Calculated properties

MACE-MPA-0 (machine-learned potential) gives a neutral Co-on-Fe antisite (next to 2 Co and 10 Ni) in Fe3CoNi8 (space group Cmmm) (24-atom cell, from the pure elements) a ΔE_f of 0.4 eV.
GGA-PBEsol gives a neutral native B interstitial (B_i) in ordered Hf0.5Ti0.5B (space group P21/m, No. 11) (32-atom simulation cell, with respect to the elemental phases) (remark: doubtful: it includes the strain energy of another functional's geometry) a ΔE_f of 0.7 eV.
AM05 gives Cu incorporated on the Mg sublattice (CuMg) in MgSnSb2 (space group R3m, No. 160) (doped with 25% copper) a DOS within ~0.4 eV of E_F of 0.278 states/eV per atom.
vdW-DF-cx gives a neutral Nb-on-Ta antisite in Ta2NbN3 (space group P-6m2) (24-atom cell, from the pure elements) (remark: doubtful: it includes the strain energy of another functional's geometry) a ΔE_f of 0.0 eV.
r²SCAN predicts that the (11-20) surface of In2S3 (space group R-3) (6.5 Å film) (remark: doubtful: it includes the strain energy of another functional's geometry) has a surface energy per unit area of 0.3 J m-2.
PET-MAD-S 1.6 (machine-learned potential) predicts that a neutral S vacancy (VS) in TaSnS2 (space group P63/mmc, No. 194) (32-atom simulation cell, with respect to the elemental phases) has a ΔE_f of 4.1 eV.
GGA-PBE gives InHF2 (space group P4/mmm) an average volume per atom of 17 Å³/atom.
In the lab, YTaO4 (phase not stated) shows a density of 7.5 g/cm³ (Nb-activated phosphor). GGA-PBEsol gives YTaO4 (space group P21, No. 4) a unit-cell parameter a of 5.133 Å, a b-axis lattice constant of 5.178 Å, a unit-cell parameter c of 5.333 Å, a density of 7.892 g/cc, an average distance from each atom to its closest neighbor of 2.036 Å and an angle between the a and c axes of the conventional cell of 97.61 degrees.
GGA-PBE predicts that a film with its surfaces parallel to the (111) planes of PdAl2 (thickness ~14 Å, Ge replacing the outermost Al atoms) has an electron work function of 4.7 eV.
MACE-MPA-0 (machine-learned potential) predicts that ZrPtSi2 (space group Pmn21, No. 31) has an average volume per atom of 16 Å³/atom.
GGA-PBE gives a neutral Co vacancy (VCo) in Na2CoSnO4 (space group C2/m, No. 12) (32-atom simulation cell, with respect to the elemental phases) a ΔE_f of 0.5 eV.
DFT-LDA predicts that IrO2(100) (space group P42/mnm, No. 136) (film thickness 4.5 Å) has an electron work function of 6.2 eV.
rSCAN gives GeBi2Te4 (space group R3m, No. 160) a directionally averaged hole effective mass (harmonic mean) of 0.387 m_e.
rVV10 predicts that W2Mo2S7Te (space group Cm, No. 8) has a unit-cell parameter a of 26.31 Å, a b-axis lattice constant of 3.258 Å and a unit-cell parameter c of 5.623 Å.
GGA-PBEsol gives a film with its surfaces parallel to the (001) planes of ordered PtGe0.5Si0.5 (thickness: approx. 11 Å, indexing: ordered cell) an electron work function of 4.7 eV.
r²SCAN gives ZrPtGe2 (space group Pmn21) an average volume per atom of 18 Å³/atom.
GGA-PBEsol predicts that IrPtSi2(010) (space group Pmc21, No. 26) (film thickness 6.0 Å) has a DOS within ~0.2 eV of E_F of 0.427 states/eV per atom.
r²SCAN gives SnGe2SiO8 (space group C2, No. 5) a density of 3.849 g/cc, an average distance from each atom to its closest neighbor of 1.712 Å, a unit-cell parameter a of 7.043 Å, a b-axis lattice constant of 7.012 Å, a unit-cell parameter c of 7.339 Å and an angle between the a and c axes of the conventional cell of 90.20 degrees.
PBE+SOC gives SnC (space group Fm-3m, No. 225) a DOS within ~0.2 eV of E_F of 0.411 states/eV per atom and a mean magnitude of the group velocity on the Fermi surface of 6.540 10⁵ m/s.
Experimentally, TiSe (Pnma) has a = 6.462, b = 3.494, c = 6.222 Å (X-ray diffraction, on the paper's own axes). GGA-PBEsol gives TiSe (space group Pnma, No. 62) a unit-cell parameter a of 6.396 Å, a b-axis lattice constant of 3.409 Å, a unit-cell parameter c of 6.174 Å, a density of 6.259 g/cc, an average distance from each atom to its closest neighbor of 2.511 Å and a shortest interatomic contact of 2.511 Å.
PBE0@PBE predicts that a nanosheet of WTe2 (space group R3m, No. 160) (4L) (remark: doubtful) has a VBM depth below vacuum of 5.2 eV.
PET-OMat-S (machine-learned potential) predicts that the (11-20) surface of TiAl (space group P-6m2) (5.8 Å film) has a surface energy per unit area of 1.4 J m-2.
GGA-PBE gives CsRb3Pt2Cl12 (space group P-4m2, No. 115) (remark: doubtful) a directionally averaged hole effective mass (harmonic mean) of 3.174 m_e.
PBE0@PBE predicts that In2SeS (space group R3m) has a calculated lowest direct band-gap energy E_dir of 1.567 eV.
r²SCAN gives the (11-20) surface of HgZnSeTe (space group P3m1) (6.5 Å film) an electron affinity of 4.1 eV.
GGA-PBEsol predicts that a neutral Pt vacancy (VPt) in 1T-PtTe2 (supercell of 27 atoms) has an average outward movement of the atoms coordinating the defect site of 0.119 Å and a largest displacement of a host atom of 0.119 Å.
GGA-PBEsol gives Ta2VCo6Ni3 (space group R3m, No. 160) an average volume per atom of 11 Å³/atom.
Stillinger-Weber (force field) predicts that Cd4ZnHgTe6 (space group Pm, No. 6) has an average volume per atom of 33 Å³/atom.
PET-MAD-S 1.6 (machine-learned potential) gives LiRhAl2(110) (space group Fm-3m, No. 225) (film thickness 12.7 Å) a surface energy per unit area of 1.4 J m-2.
GGA-PBEsol predicts that Cu incorporated on the Zn sublattice (CuZn) (site 2 of 2) in MgCdZn4O6 (space group Pmm2, No. 25) (1 in every 8 substituted) has a calculated energy of the lowest unoccupied state relative to the highest occupied state of 0.000 eV.
GGA-PBE predicts that Cu incorporated on the Zn sublattice (CuZn) (site 2 of 2) in ordered Cd0.25Zn0.75O (space group Amm2, No. 38) (doped with 16.7% copper) has a net μ_spin per cell of 1 Bohr magnetons and a largest on-site spin moment of 0.571 Bohr magnetons.
r²SCAN gives P substituting for S (site 3 of 8) in CdZn7S8 (space group P3m1) (12.5% P) (remark: doubtful) a net μ_spin per cell of 0.377 Bohr magnetons and a largest on-site spin moment of 0.158 Bohr magnetons.